First-principles data

Compound  Symmetry  Case  Theory  Remark  Result  experiment
L12 Au3Cu  -  -  PBE+D4  -  DOS near E_F (about ±0.4 eV) 0.302 states/eV per atom  -
Rh  Fm-3m  (311) surface, 3.4 Å film  DFT (PBEsol)  -  DOS near E_F (about ±0.2 eV) 1.968 states/eV per atom  -
(101)-oriented Bi2O2Se surface  I4/mmm  film thickness 11.1 Å  r2SCAN meta-GGA  -  electron affinity 2.99 eV  -
BiSbSe2Te  C2/m  2D sheet, layer number N = 1  SevenNet-0+D3(BJ) (machine-learned potential)  -  cleavage energy 0.46 J/m2  -
Ta3Al5  Pmmm  V_Al (q = 0) center (site 1 of 4), Ta-rich environment, 32 atoms per supercell  PET-MAD-S 1.6 (machine-learned potential)  -  defect formation energy 1.93 eV  -
B11 TiAg  P4/nmm  (100) surface, 10.1 Å film  DFT-LDA  -  DOS near E_F (about ±0.2 eV) 0.793 states/eV per atom  -
(001)-oriented NbPSe surface  Immm  film thickness 6.2 Å  r2SCAN meta-GGA  -  DOS near E_F (about ±0.2 eV) 0.409 states/eV per atom  -
TiO2  Pnma  Br_O center (2-fold site), 1 in every 16 substituted  DFT (PBEsol)  -  average distance from the dopant site to its 2 nearest neighbors 2.553 Å; ΔV_atom/V_atom -0.537 %  -
CaMg2AsN  C2/m  -  DFT (PBE)  -  ΔE_f -0.74 eV atom⁻¹  -
Na2SO4-III  -  -  PET-MAD-S 1.6 (machine-learned potential)  -  volume 12.3 Å³ per atom  volume 12.57 Å³/atom (diffraction)
Ti4CN  Cmmm  V_N (q = 0) center, periodic cell with 24 atoms  DFT-LDA  -  mean outward displacement of first-shell atoms from the defect site 0.019 Å; maximum change in position of a host atom 0.039 Å  -
BeBr2  P3_121  V_Br (q = 0) center, periodic cell with 27 atoms  DFT (PBE)  -  M_tot per cell 1 Bohr magnetons; maximum site-projected spin moment 0.269 Bohr magnetons  -
HfZr2Si3N8  Pm  -  DFT (PBEsol)  -  calculated energy gap 2.00 eV  -
Pb2SSe  P4/mmm  -  DFT (PBEsol)  -  a 4.248 Å; c-axis lattice parameter 6.009 Å  -
(11-20)-oriented α-Bi surface  -  film thickness 11.3 Å  DFT (PBEsol)  doubtful  DOS near E_F (about ±0.2 eV) 0.113 states/eV per atom  -
(010)-oriented cotunnite-type CaH2 surface  Pnma  film thickness 3.6 Å  r2SCAN meta-GGA  -  specific surface energy 0.61 J/m2  -